{"formula": "CuHg2InSe4", "sg": "Cm", "case": "(010) surface, 10.5 Å film", "xc": "MS0", "theoretical minimum direct band gap [eV]": 0.568}
{"formula": "CaThI6", "sg": "C2/m", "case": "nanosheet, 2-layer", "xc": "r2SCAN+D3(BJ)", "theoretical minimum direct band gap [eV]": 3.271}
{"formula": "MgAgInSe3 (010) surface", "sg": "Cm", "case": "slab thickness = 6.4 Å", "xc": "optB88-vdW", "theoretical minimum direct band gap [eV]": 1.433}
{"formula": "HfSSe", "sg": "P21/m", "case": "sheet, 1 layer", "xc": "HSEsol", "theoretical minimum direct band gap [eV]": 1.468}
{"formula": "In5Cl3I2 (100) surface", "sg": "C2/m", "case": "slab thickness = 6.3 Å", "xc": "HSE03", "theoretical minimum direct band gap [eV]": 2.391}
{"formula": "BeZn2STe2", "sg": "P63mc", "xc": "DFT (PBEsol)", "theoretical minimum direct band gap [eV]": 0.505}
{"formula": "NaCl-type radium oxide (110) surface", "case": "slab thickness = 10.0 Å", "xc": "HSE06 hybrid DFT", "theoretical minimum direct band gap [eV]": 2.052}
{"formula": "InGaPAs (010) surface", "sg": "Pmm2", "case": "slab thickness = 10.2 Å", "xc": "HSE06 hybrid DFT", "theoretical minimum direct band gap [eV]": 1.487}
{"formula": "Tl5F3Br2", "sg": "C2/m", "xc": "HSE03+SOC", "theoretical minimum direct band gap [eV]": 2.667}
{"formula": "Hg2Zn3Te5", "sg": "I-4m2", "case": "(100) surface, 8.8 Å film", "xc": "DFT-LDA", "theoretical minimum direct band gap [eV]": 1.230}
{"formula": "Al2MoO6", "sg": "P42/mnm", "case": "(001) surface, 12.9 Å film", "xc": "HSE06 hybrid DFT", "theoretical minimum direct band gap [eV]": 2.697}
{"formula": "Bi2Sb4SeTe8", "sg": "Cm", "xc": "rVV10", "remark": "doubtful: the gap is so narrow that the bands may be crossed or inverted", "theoretical minimum direct band gap [eV]": 0.124}
{"formula": "Al5P2As2Sb (11-20) surface", "sg": "R3m", "case": "slab thickness = 4.0 Å", "xc": "DFT (PBEsol)", "theoretical minimum direct band gap [eV]": 1.933}
{"formula": "Pb2SeTe (110) surface", "sg": "P2/m", "case": "slab thickness = 3.8 Å", "xc": "HSE12", "theoretical minimum direct band gap [eV]": 1.194, "experiment": "bulk PbSe0.5Te0.5 (alloy, Fm-3m): band gap 0.3 eV (300 K, optical gap)"}
{"formula": "zirconium tungstate (ZrW2O8)", "sg": "P-3m1", "case": "nanosheet, 2-layer", "xc": "HSE06+D3(BJ)", "theoretical minimum direct band gap [eV]": 4.962, "experiment": "bulk ZrW2O8 (P213): band gap 4.0 eV (powder)"}
{"formula": "In3Al2P3As2", "sg": "Imm2", "xc": "HSE06 hybrid DFT", "theoretical minimum direct band gap [eV]": 1.649}